Calculated properties

Compound	Symmetry	Case	Theory	Remark	Result	lab value
orthorhombic mercury lead tin sulfide Hg<sub>2</sub>PbSnS<sub>4</sub>	Cmmm	-	HSE06 hybrid DFT	-	calculated bandgap 0.00 eV	-
Au2Cu5	C2/m	(100) surface, 13.1 Å film	GGA-PBEsol	-	density of states within about 0.2 eV of the Fermi energy 0.297 states/eV per atom	-
orthorhombic Ge<sub>2</sub>N<sub>3</sub>Na	Cmc2<sub>1</sub>	(110) facet, 15.1 Å thick	GGA-PBE	-	⟨d<sub>NN</sub>⟩ 1.919 Å; slab thickness d between the centres of the outermost atoms 14.02 Å; minimum atomic pair distance r<sub>min</sub> 1.782 Å	-
1T-tantalum(IV) selenide	-	-	optB88-vdW	-	density of states within about 0.2 eV of the Fermi energy 0.567 states/eV per atom; mean magnitude of the group velocity on the Fermi surface 4.757 10⁵ m/s	-
PdNiBiSb	P3m1	-	GGA-PBE	-	average volume per atom 20.5 Å^3/atom	-
delafossite PdCoO2	R-3m	(11-20) surface, 4.2 Å film	r2SCAN meta-GGA	doubtful: it includes the strain energy of another functional's geometry	γ<sub>surf</sub> 1.94 J/m^2	-
orthorhombic GeO<sub>8</sub>Sn<sub>3</sub>	Pmmm	Bi<sub>Sn</sub> defect (site 3 of 3), sublattice concentration 1/6	rSCAN	doubtful: the moment doesn't fit the electron count, so bands are partly filled on this k-mesh	total spin magnetic moment of the cell 0.630 μ_B; largest atomic spin magnetic moment 0.125 μ_B	-
monoclinic CdHgSSe<sub>3</sub>Zn<sub>2</sub>	Pm	-	DFT-LDA	-	average volume per atom 23.8 Å^3/atom	-
willemite-II Si3N4	I-43d	neutral Si-on-N antisite, 28-atom cell	GGA-PBEsol	-	average outward breathing displacement of the defect's nearest neighbours 0.327 Å; maximum host-atom displacement Δr<sub>max</sub> 0.328 Å	-
rhombohedral magnesium zinc oxide MgZnO<sub>2</sub>	R-3m	V<sub>O</sub><sup>0</sup> defect, 52-atom supercell, referenced to the pure elements	SevenNet-0 (machine-learned potential)	-	formation enthalpy 5.74 eV	-
rhombohedral yttrium sesquioxide (Y<sub>2</sub>O<sub>3</sub>)	R-3c	(0001) facet, 5.0 Å thick	GGA-PBEsol	-	conduction band minimum below the vacuum level 1.25 eV	Y2O3 (Ia-3): electron affinity 1.84 eV
orthorhombic Hg<sub>5</sub>S<sub>2</sub>Se<sub>2</sub>Te	Imm2	(100) facet, 6.5 Å thick	GGA-PBEsol	-	⟨d<sub>NN</sub>⟩ 2.580 Å; slab thickness d between the centres of the outermost atoms 5.007 Å; minimum atomic pair distance r<sub>min</sub> 2.494 Å	-
MoSeTe	Pnma	sheet, 2 layers	r²SCAN+rVV10	doubtful	density of states within about 0.2 eV of the Fermi energy 0.174 states/eV per atom	-
orthorhombic barium calcium arsenide BaCa<sub>2</sub>As<sub>2</sub>	Cmc2<sub>1</sub>	-	WC	doubtful: it includes the strain energy of another functional's geometry	ΔE<sub>f</sub> -1.27 eV per atom	-
monoclinic S<sub>5</sub>Te<sub>3</sub>TiVW<sub>2</sub>	Cm	-	PET-OMat-S (machine-learned potential)	doubtful: it includes the strain energy of another functional's geometry	ΔE<sub>f</sub> -0.64 eV per atom	-
ZnCd3Te4	P-43m	-	PBEsol+D3(BJ)	-	excess enthalpy over a mechanical mixture of F-43m ZnTe and F-43m CdTe 4.114 meV atom⁻¹	-
monoclinic Mo<sub>3</sub>S<sub>4</sub>Te<sub>4</sub>W	Pm	V<sub>Mo</sub><sup>0</sup> defect (site 3 of 3), 24-atom supercell	rev-vdW-DF2	-	average outward breathing displacement of the defect's nearest neighbours -0.063 Å; maximum host-atom displacement Δr<sub>max</sub> 0.387 Å	-
alpha-plumbous oxide	P4/nmm	-	rev-vdW-DF2	-	average volume per atom 20.5 Å^3/atom	volume 19.64 Å³/atom (diffraction)
rhombohedral In<sub>2</sub>SSe	R3m	Br<sub>S</sub> defect (site 2 of 2), sublattice concentration 1/8	DFT-LDA	doubtful: the moment doesn't fit the electron count, so bands are partly filled on this k-mesh	total spin magnetic moment of the cell 0.556 μ_B; largest atomic spin magnetic moment 0.074 μ_B	-
monoclinic Ge<sub>2</sub>MoSi<sub>2</sub>W	C2/m	-	PET-OMat-S (machine-learned potential)	-	ΔE<sub>f</sub> -0.19 eV per atom	-
In3NPAs	P3m1	neutral In vacancy (next to 1 As and 3 P), 36-atom cell, from the pure elements	GGA-PBEsol	doubtful: it includes the strain energy of another functional's geometry	formation enthalpy 3.07 eV	-
cubic Li-Mg-Ag compound LiMg<sub>3</sub>Ag<sub>4</sub>	Im-3m	-	GGA-PBE	-	lattice parameter along the a axis 6.609 Å	-
Ti5NbN6	P-3m1	-	PET-OMat-S (machine-learned potential)	-	elastic stiffness constant C<sub>44</sub> 171.0 GPa; Poisson's ratio from the Hill-averaged bulk and shear moduli 0.277	-
TiNiGeV	Pmn21	(100) surface, 6.3 Å film	GGA-PBEsol	-	magnetic moment per atom 0.26 Bohr magnetons per atom	-